Simulation summary

Ca2CuAuAs2 (P-6m2) was studied in r2SCAN meta-GGA (remark: metallic, and in good metals electrons carry most of the heat), where its ratio of bulk modulus to shear modulus equals 1.80, its longitudinal sound velocity equals 4.34 km/s, its shear wave velocity equals 2.45 km/s, its mean sound velocity v<sub>m</sub> equals 2.73 km/s, its θ<sub>Debye</sub> equals 293 K and its minimum lattice thermal conductivity κ<sub>min</sub> equals 0.67 W m-1 K-1.

Within r2SCAN meta-GGA, In<sub>2</sub>SnO<sub>5</sub> (Cmcm, orthorhombic) is found to have a ratio of bulk modulus to shear modulus of 2.95, a longitudinal sound velocity of 6.09 km/s, a shear wave velocity of 2.94 km/s, a mean sound velocity v<sub>m</sub> of 3.31 km/s, a θ<sub>Debye</sub> of 407 K and a minimum lattice thermal conductivity κ<sub>min</sub> of 1.1 W m-1 K-1.

Within r2SCAN meta-GGA, SrCuAl (C2/m, monoclinic) (remark: metallic, and in good metals electrons carry most of the heat) is found to have a ratio of bulk modulus to shear modulus of 1.60, a longitudinal sound velocity of 4.04 km/s, a shear wave velocity of 2.36 km/s, a mean sound velocity v<sub>m</sub> of 2.62 km/s, a θ<sub>Debye</sub> of 269 K and a minimum lattice thermal conductivity κ<sub>min</sub> of 0.58 W m-1 K-1.

InNb<sub>6</sub>S<sub>8</sub> (P-3, trigonal) was studied in r2SCAN meta-GGA (remark: metallic, and in good metals electrons carry most of the heat), where its ratio of bulk modulus to shear modulus equals 1.56, its longitudinal sound velocity equals 5.71 km/s, its shear wave velocity equals 3.35 km/s, its mean sound velocity v<sub>m</sub> equals 3.72 km/s, its θ<sub>Debye</sub> equals 420 K and its minimum lattice thermal conductivity κ<sub>min</sub> equals 0.99 W m-1 K-1.

YFeCrO<sub>5</sub> (P2<sub>1</sub>/c, monoclinic) was studied in r2SCAN+U, where its ratio of bulk modulus to shear modulus equals 2.18, its longitudinal sound velocity equals 7.50 km/s, its shear wave velocity equals 4.00 km/s, its mean sound velocity v<sub>m</sub> equals 4.46 km/s, its θ<sub>Debye</sub> equals 595 K and its minimum lattice thermal conductivity κ<sub>min</sub> equals 1.7 W m-1 K-1.

BaMgCoGa<sub>2</sub> (P4/mmm, tetragonal) was studied in r2SCAN meta-GGA (remark: metallic, and in good metals electrons carry most of the heat), where its ratio of bulk modulus to shear modulus equals 1.41, its longitudinal sound velocity equals 4.57 km/s, its shear wave velocity equals 2.76 km/s, its mean sound velocity v<sub>m</sub> equals 3.05 km/s, its θ<sub>Debye</sub> equals 326 K and its minimum lattice thermal conductivity κ<sub>min</sub> equals 0.72 W m-1 K-1.

Within r2SCAN meta-GGA, YScNi<sub>2</sub>Si<sub>4</sub> (Amm2, orthorhombic) (remark: metallic, and in good metals electrons carry most of the heat) is found to have a ratio of bulk modulus to shear modulus of 2.06, a longitudinal sound velocity of 6.76 km/s, a shear wave velocity of 3.67 km/s, a mean sound velocity v<sub>m</sub> of 4.10 km/s, a θ<sub>Debye</sub> of 490 K and a minimum lattice thermal conductivity κ<sub>min</sub> of 1.3 W m-1 K-1.

Within r2SCAN meta-GGA, Sc<sub>2</sub>RhGa<sub>8</sub> (P4/mmm, tetragonal) (remark: metallic, and in good metals electrons carry most of the heat) is found to have a ratio of bulk modulus to shear modulus of 2.02, a longitudinal sound velocity of 4.83 km/s, a shear wave velocity of 2.64 km/s, a mean sound velocity v<sub>m</sub> of 2.94 km/s, a θ<sub>Debye</sub> of 342 K and a minimum lattice thermal conductivity κ<sub>min</sub> of 0.86 W m-1 K-1.

PrRh2B2C (I4/mmm) was studied in r2SCAN meta-GGA (remark: metallic, and in good metals electrons carry most of the heat), where its ratio of bulk modulus to shear modulus equals 3.04, its longitudinal sound velocity equals 5.97 km/s, its shear wave velocity equals 2.85 km/s, its mean sound velocity v<sub>m</sub> equals 3.21 km/s, its θ<sub>Debye</sub> equals 408 K and its minimum lattice thermal conductivity κ<sub>min</sub> equals 1.2 W m-1 K-1.

Within r2SCAN meta-GGA, MgCoRh<sub>2</sub>C (P4/mmm, tetragonal) (remark: metallic, and in good metals electrons carry most of the heat) is found to have a ratio of bulk modulus to shear modulus of 2.02, a longitudinal sound velocity of 6.38 km/s, a shear wave velocity of 3.48 km/s, a mean sound velocity v<sub>m</sub> of 3.88 km/s, a θ<sub>Debye</sub> of 499 K and a minimum lattice thermal conductivity κ<sub>min</sub> of 1.4 W m-1 K-1.

YP3O9 (Cc) was studied in r2SCAN meta-GGA, where its ratio of bulk modulus to shear modulus equals 1.29, its longitudinal sound velocity equals 5.04 km/s, its shear wave velocity equals 3.11 km/s, its mean sound velocity v<sub>m</sub> equals 3.43 km/s, its θ<sub>Debye</sub> equals 417 K and its minimum lattice thermal conductivity κ<sub>min</sub> equals 1.0 W m-1 K-1.

Within r2SCAN meta-GGA, MgMn3Fe3P4 (P-6m2) (remark: metallic, and in good metals electrons carry most of the heat) is found to have a ratio of bulk modulus to shear modulus of 1.86, a longitudinal sound velocity of 7.08 km/s, a shear wave velocity of 3.96 km/s, a mean sound velocity v<sub>m</sub> of 4.41 km/s, a θ<sub>Debye</sub> of 570 K and a minimum lattice thermal conductivity κ<sub>min</sub> of 1.6 W m-1 K-1.

Within r2SCAN meta-GGA, Ca<sub>2</sub>In<sub>8</sub>Ga (P4/mmm, tetragonal) (remark: metallic, and in good metals electrons carry most of the heat) is found to have a ratio of bulk modulus to shear modulus of 4.21, a longitudinal sound velocity of 3.00 km/s, a shear wave velocity of 1.28 km/s, a mean sound velocity v<sub>m</sub> of 1.44 km/s, a θ<sub>Debye</sub> of 145 K and a minimum lattice thermal conductivity κ<sub>min</sub> of 0.35 W m-1 K-1.

Y<sub>5</sub>Sc<sub>3</sub>Sb<sub>8</sub> (R-3m, rhombohedral) was studied in r2SCAN+rVV10 (remark: metallic, and in good metals electrons carry most of the heat), where its ratio of bulk modulus to shear modulus equals 1.67, its longitudinal sound velocity equals 4.59 km/s, its shear wave velocity equals 2.65 km/s, its mean sound velocity v<sub>m</sub> equals 2.94 km/s, its θ<sub>Debye</sub> equals 289 K and its minimum lattice thermal conductivity κ<sub>min</sub> equals 0.60 W m-1 K-1.

Within r2SCAN+U, alpha-nickel(II) orthosilicate is found to have a ratio of bulk modulus to shear modulus of 2.01, a longitudinal sound velocity of 7.42 km/s, a shear wave velocity of 4.06 km/s, a mean sound velocity v<sub>m</sub> of 4.53 km/s, a θ<sub>Debye</sub> of 622 K and a minimum lattice thermal conductivity κ<sub>min</sub> of 1.8 W m-1 K-1. Experiment gives it a longitudinal speed of sound of 7.445 km/s (olivine, single crystal, 298 K, Hill average of single-crystal constants, Brillouin scattering), a transverse speed of sound of 4.049 km/s (olivine, 298 K, Hill average from measured single-crystal elastic constants, Brillouin scattering), a mean speed of sound of 4.464 km/s (measured elastic constants) and a Debye temperature of 615 K (single crystal, from elastic constants, mean sound speed from measured single-crystal elastic constants).

Within r2SCAN meta-GGA, Ca2Cu3Ga (P63/mmc) (remark: metallic, and in good metals electrons carry most of the heat) is found to have a ratio of bulk modulus to shear modulus of 1.94, a longitudinal sound velocity of 4.71 km/s, a shear wave velocity of 2.60 km/s, a mean sound velocity v<sub>m</sub> of 2.90 km/s, a θ<sub>Debye</sub> of 331 K and a minimum lattice thermal conductivity κ<sub>min</sub> of 0.81 W m-1 K-1.